Calculated properties

Crystal	Symmetry	Case	Method	Remark	Result	observed
Sr4MgZn3	P4/mmm	-	r2SCAN	-	lattice constant a 5.527 Å; lattice constant c 8.107 Å; density 3.828 g/cm³; mean distance to the nearest neighbour 3.399 Å	-
trigonal AgBi$_{2}$HgSr$_{2}$	P3m1	(0001) plane strained biaxially by -1.5%	r2SCAN	-	lattice constant a 4.844 Å; lattice constant c 18.46 Å; density 7.983 g/cm³; mean distance to the nearest neighbour 3.066 Å; shortest distance from Ag to its first shell of neighbours 2.797 Å; longest distance from Ag to its first shell of neighbours 2.802 Å	-
monoclinic Al$_{3}$In$_{3}$Se$_{2}$Te$_{4}$	Cm	(001) plane strained biaxially by -0.5%	HSE06+D3	-	lattice constant a 18.78 Å; lattice constant b 4.033 Å; lattice constant c 10.59 Å; density 4.712 g/cm³; mean distance to the nearest neighbour 2.626 Å; shortest distance from Al to its first shell of neighbours 2.493 Å	-
TiNbO4	I-4m2	-	r2SCAN	-	lattice constant a 3.906 Å; lattice constant c 9.759 Å; density 4.569 g/cm³; mean distance to the nearest neighbour 1.997 Å; shortest distance from O to its first shell of neighbours 1.995 Å; longest distance from O to its first shell of neighbours 2.031 Å	-
In2Al3N5	C2/m	+1% biaxial strain in the (001) plane	r2SCAN	-	lattice constant a 10.17 Å; lattice constant b 3.072 Å; lattice constant c 7.561 Å; density 6.176 g/cm³; mean distance to the nearest neighbour 2.054 Å; shortest distance from Al to its first shell of neighbours 1.970 Å	-
trigonal HgMgTe$_{6}$Zn$_{4}$	P3m1	-	HSE06	-	lattice constant a 4.416 Å; lattice constant c 21.87 Å; density 5.630 g/cm³; mean distance to the nearest neighbour 2.688 Å	-
tetragonal FeMn$_{2}$NPd	P4/mmm	-	PBEsol	-	lattice constant a 3.859 Å; lattice constant c 3.755 Å; density 8.498 g/cm³; mean distance to the nearest neighbour 2.061 Å	-
C3H6CrN2O6	P21/m	at 1 GPa	r2SCAN+rVV10	-	lattice constant a 7.297 Å; lattice constant b 6.265 Å; lattice constant c 7.988 Å; density 2.134 g/cm³; mean distance to the nearest neighbour 1.194 Å; change in volume -5.185 %	-
tetragonal AuPt$_{9}$Sn$_{2}$	P4/mmm	(001) plane strained biaxially by +2%	r2SCAN	-	lattice constant a 4.082 Å; lattice constant c 11.73 Å; density 18.60 g/cm³; mean distance to the nearest neighbour 2.796 Å; shortest distance from Sn to its first shell of neighbours 2.772 Å; longest distance from Sn to its first shell of neighbours 2.888 Å	-
IrMoO5	Amm2	at 6 GPa	r2SCAN	-	lattice constant a 3.736 Å; lattice constant b 3.885 Å; lattice constant c 12.26 Å; density 6.870 g/cm³; mean distance to the nearest neighbour 1.870 Å; shortest distance from O to its first shell of neighbours 1.760 Å	-
rhombohedral AlAs$_{5}$B$_{2}$Ga$_{2}$	R3m	R3m-type order, 20% pairs of dissimilar atoms	HSE06	-	lattice constant a 3.753 Å; lattice constant c 46.75 Å; density 4.915 g/cm³; mean distance to the nearest neighbour 2.237 Å	-
trigonal Ge$_{4}$Ir	P3$_{1}$21	(0001) plane strained biaxially by -3%	r2SCAN	-	lattice constant a 6.048 Å; lattice constant c 7.951 Å; density 9.547 g/cm³; mean distance to the nearest neighbour 2.519 Å; shortest distance from Ir to its first shell of neighbours 2.499 Å; longest distance from Ir to its first shell of neighbours 2.567 Å	unstrained Ge4Ir (P3121): a = 6.197, c = 7.765 Å (290 K, X-ray diffraction)
tetragonal AgGaGeSe$_{4}$	I-4	-	PBEsol	-	lattice constant a 5.681 Å; lattice constant c 10.59 Å; density 5.498 g/cm³; mean distance to the nearest neighbour 2.429 Å	AgGaGeSe4 (tetragonal, I-42d): density 5.389 g/cm³ (calculated from X-ray cell)
trigonal ordered Hg$_{0.25}$Cd$_{0.75}$S$_{0.875}$Se$_{0.125}$	P3m1	(11-20) plane strained biaxially by -1%	HSE06	-	lattice constant a 4.179 Å; lattice constant c 27.07 Å; density 5.536 g/cm³; mean distance to the nearest neighbour 2.553 Å; shortest distance from Cd to its first shell of neighbours 2.544 Å; longest distance from Cd to its first shell of neighbours 2.612 Å	-
tetragonal ordered Cd$_{0.8}$Zn$_{0.2}$Se$_{0.2}$Te$_{0.8}$	I-4m2	-	PBEsol	-	lattice constant a 4.473 Å; lattice constant c 31.66 Å; density 5.790 g/cm³; mean distance to the nearest neighbour 2.714 Å	-
tetragonal AlIrTaTc	P4$_{2}$/mmc	-	r2SCAN	-	lattice constant a 4.355 Å; lattice constant c 6.277 Å; density 13.90 g/cm³; mean distance to the nearest neighbour 2.684 Å	-
trigonal BaO$_{9}$Sr$_{2}$Ti$_{3}$	P-3m1	(0001) plane strained biaxially by +0.8%	r2SCAN	-	lattice constant a 5.621 Å; lattice constant c 6.793 Å; density 5.361 g/cm³; mean distance to the nearest neighbour 2.136 Å; shortest distance from Ba to its first shell of neighbours 2.811 Å; longest distance from Ba to its first shell of neighbours 2.813 Å	-
cubic Cu$_{3}$LaO$_{4}$	Pm-3n	under 8 GPa pressure	r2SCAN	-	lattice constant a 5.658 Å; density 7.215 g/cm³; mean distance to the nearest neighbour 2.057 Å; shortest distance from La to its first shell of neighbours 2.450 Å; longest distance from La to its first shell of neighbours 2.450 Å; change in volume -4.306 %	-
orthorhombic Ba$_{2}$Bi$_{2}$Cd	Cmc2$_{1}$	-	HSE06	-	lattice constant a 5.019 Å; lattice constant b 18.71 Å; lattice constant c 8.557 Å; density 6.653 g/cm³; mean distance to the nearest neighbour 3.219 Å	-
orthorhombic NiSi$_{4}$Ta$_{2}$Ti	Pmm2	under 1.5 GPa pressure	PBEsol	-	lattice constant a 3.389 Å; lattice constant b 7.392 Å; lattice constant c 4.516 Å; density 8.526 g/cm³; mean distance to the nearest neighbour 2.481 Å; shortest distance from Ti to its first shell of neighbours 2.572 Å	-
tetragonal Au$_{6}$MgPd	I4/mmm	(001) plane strained biaxially by -2.4%	r2SCAN	doubtful: two programs disagree under PBEsol	lattice constant a 3.946 Å; mean distance to the nearest neighbour 2.792 Å; shortest distance from Pd to its first shell of neighbours 2.790 Å; longest distance from Pd to its first shell of neighbours 2.858 Å	-
orthorhombic SSn	Amm2	-	r2SCAN+rVV10	-	lattice constant a 3.914 Å; lattice constant b 9.398 Å; lattice constant c 8.354 Å; density 4.889 g/cm³; mean distance to the nearest neighbour 2.611 Å	SSn (orthorhombic, Pnma): density 5.2 g/cm³
orthorhombic Fe$_{2}$MnNi$_{7}$Pd$_{2}$	Pmm2	-	PBEsol	-	lattice constant a 3.582 Å; lattice constant b 3.596 Å; lattice constant c 10.71 Å; density 9.519 g/cm³; mean distance to the nearest neighbour 2.491 Å; shortest distance from Pd to its first shell of neighbours 2.538 Å	-
PbGe2F6	C2/m	-	r2SCAN	-	lattice constant a 9.965 Å; lattice constant b 6.815 Å; lattice constant c 4.516 Å; density 5.123 g/cm³; mean distance to the nearest neighbour 1.941 Å; β of the conventional cell 99.63 °	-